First-principles data

DFT (PBEsol) run on Mn2Co3Ge (manganese cobalt germanide) (space group P-3m1, no. 164) finished: min. optical phonon freq. at Γ (imag. as negative) = 102.7 1/cm
DFT (PBEsol) run on FeVO4 (space group I-4m2) finished: largest atomic spin magnetic moment = 3.512 μ_B [lab value: FeVO4 (P-1): ordered moment 4.51 μB (for Fe, the largest of three sites, along the ellipse's major axis, at 2 K, by neutron diffraction)]
r2SCAN meta-GGA run on InAu2Sb (indium gold antimonide) (space group R-3m, no. 166) finished: length of lattice vector a = 4.184 Å, c = 18.10 Å, D_calc = 11.45 g/cm^3, average nearest-neighbor distance ⟨d_NN⟩ = 2.846 Å, minimum interatomic distance = 2.845 Å
HSE06 hybrid DFT run on Ga6As5Sb (space group P3m1, no. 156) finished: calculated largest eigenvalue gap in the neighborhood of the Fermi level = 0.403 eV, calculated occupied-unoccupied gap = 0.403 eV
DFT (PBEsol) run on SrIn2I4 (strontium indium iodide) (space group C2/m, no. 12), (110) facet, slab thickness = 13.3 Å finished: E_surf = 0.17 J/m^2
DFT-LDA run on Sc-Hf-Zn compound ScHf2Zn9 (space group C2/m, no. 12), (100) facet, slab thickness = 8.4 Å (remark: doubtful: it includes the strain energy of another functional's geometry) finished: E_surf = 2.10 J/m^2
DFT (PBEsol) run on Al2In3P4As (space group Imm2, no. 44), (100) facet, slab thickness = 8.1 Å finished: electron affinity χ = 4.17 eV
BLYP run on TiCrCN (space group P-1, no. 2) finished: electronic density of states near the Fermi level (within about 0.4 eV) = 0.415 states/eV per atom, largest atomic spin magnetic moment = 2.008 μ_B
PET-MAD-S 1.6 (machine-learned potential) run on Sr-In-Ga compound Sr4In2Ga (space group R-3m, no. 166) finished: elastic stiffness coefficient c44 = 19.07 GPa, ν (Hill average) = 0.186, longitudinal acoustic velocity (polycrystalline average) = 3.523 km s⁻¹, transverse sound velocity v_t of the polycrystalline aggregate = 2.187 km s⁻¹, Debye temperature Θ_D from the average sound velocity = 216.1 K
r2SCAN+D3(BJ) run on Hf3ZrS4Te4 (space group Pm), sheet, 1 layer finished: electronic density of states near the Fermi level (within about 0.2 eV) = 0.105 states/eV per atom
r2SCAN+rVV10 run on Cs2NaCrF6 (space group Fm-3m), (110) surface, 9.2 Å film finished: E_surf = 0.55 J/m^2
r2SCAN meta-GGA run on α-W2La2O9, Ge_{W} center (5-fold site), 1/4 substitution finished: total magnetic moment per cell = 2 μ_B, largest atomic spin magnetic moment = 0.574 μ_B
r2SCAN meta-GGA run on Zn3Mo2O9 (zinc molybdenum oxide) (space group P2_1/m, no. 11), Ge_{Mo} center (site 2 of 2), 1/4 substitution finished: calculated largest eigenvalue gap in the neighborhood of the Fermi level = 3.066 eV, calculated occupied-unoccupied gap = 0.028 eV
HSE06 hybrid DFT run on In2Ga2Al3Sb7 (indium gallium aluminum antimonide) (space group P1, no. 1), neutral v_{In} center (site 1 of 2), 28-atom supercell, referenced to the pure elements (remark: doubtful: it includes the strain energy of another functional's geometry) finished: E_f = 3.27 eV
DFT (PBEsol) run on Sr-Au-Ga compound SrAu5Ga (space group I-4m2, no. 119) (remark: doubtful: the cell is unstable against strain in DFT) finished: elastic stiffness coefficient c11 = 64.39 GPa, elastic stiffness coefficient c12 = 168.2 GPa, elastic stiffness coefficient c13 = 82.08 GPa, elastic stiffness coefficient c33 = 194.2 GPa, elastic stiffness coefficient c44 = 12.71 GPa
TASK run on NaCNS (space group Pnma), (110) surface, 9.6 Å film finished: electron affinity χ = 0.68 eV
r2SCAN meta-GGA run on Nb-Ru compound Nb5Ru (space group Cmmm, no. 65) finished: formation energy from the elements = -0.18 eV/atom
DFT (PBEsol) run on CsRbHgTe (cesium rubidium mercury telluride) (space group P4_222, no. 93) finished: calculated band-gap energy = 1.83 eV
HSE06 hybrid DFT run on Pd2BaGeAs (space group I4/mmm, no. 139), (100) facet, slab thickness = 8.8 Å finished: electronic density of states near the Fermi level (within about 0.2 eV) = 0.347 states/eV per atom
DFT (PBEsol) run on Ta2W3Mo2 (space group R-3m) finished: V/N = 16.0 Å^3/atom
DFT (PBEsol) run on VRuCoSi3 (vanadium ruthenium cobalt silicide) (space group R3m, no. 160), neutral Va_{Ru} center, 24-atom supercell, referenced to the pure elements finished: E_f = 1.20 eV
DFT (PBEsol) run on LiNbO3-type SnZnO3 (space group R3c, no. 161), Ta_{Zn} center, 1/8 substitution finished: ΔE_sub = -0.81 eV
HSE06 hybrid DFT run on Ca-Ir-In-Sn compound Ca2Ir2InSn3 (space group Cm, no. 8), (010) facet, slab thickness = 6.5 Å finished: work function φ = 3.90 eV
MACE-MPA-0 (machine-learned potential) run on K2O6ICl (space group Pm, no. 6) finished: formation energy from the elements = -1.03 eV/atom